DFT results

r2SCAN+rVV10 gives Tl<sub>3</sub>ScO<sub>3</sub> [P2<sub>1</sub>/m] a shear modulus of 17 GPa and a Young's modulus of 43 GPa.
r2SCAN+U gives Ag<sub>3</sub>Fe(AsO<sub>4</sub>)<sub>2</sub> [C2/m] a largest atomic moment of 4.05 μB, a magnetisation of 0.00 T and a lead of parallel spins over the best other order of -10 meV per magnetic atom.
PBE gives PdPt<sub>4</sub>Ga<sub>3</sub> [Pbam] a bulk modulus of 175 GPa.
r²SCAN gives Li2CO3 [P42mc] a calculated band gap of 5.7 eV. Experiment gives Li2CO3 (C2/c) an optical gap of 7.5 eV (roughly, between 7.1 and 7.6 eV by the onset's assumed shape, at 295 K, by reflection electron energy loss spectroscopy).
LAK predicts that ordered Na<sub>0.5</sub>Li<sub>2.5</sub>P [P4/mmm] has a formation energy of -0.7 eV per atom.
an optimally tuned hybrid with spin-orbit coupling predicts that MgBrCl (magnesium chloride bromide) [P2<sub>1</sub>/c] has a calculated band gap of 8.1 eV.
HSE06 gives scheelite-type zirconium(IV) silicate a calculated band gap of 6.0 eV. When ZrSiO4 (body-centred tetragonal, I41/amd) is measured, the band gap is 6.5 eV (approximate).
r²SCAN predicts that RbIF<sub>6</sub> [Fm-3m] has a net magnetic moment of 0.0 μB per atom.
r²SCAN gives NaGeVO<sub>5</sub> [Cc] a volume of 12 Å³ per atom.
r²SCAN gives Li2CoSe2 [Pmma] a volume of 20 Å³ per atom.
r2SCAN+rVV10 gives CsAu<sub>2</sub>Hg<sub>2</sub> [I4/mmm] a density of 11.07 g/cm³, a cohesive energy of 2.19 eV/atom and a states at Fermi level of 0.288 per eV per atom.
r²SCAN gives Cr₂MoVGe [No. 160] (nonmagnetic calculation) a density of 8.31 g/cm³, a cohesive energy of 4.26 eV/atom and a states at Fermi level of 0.679 per eV per atom.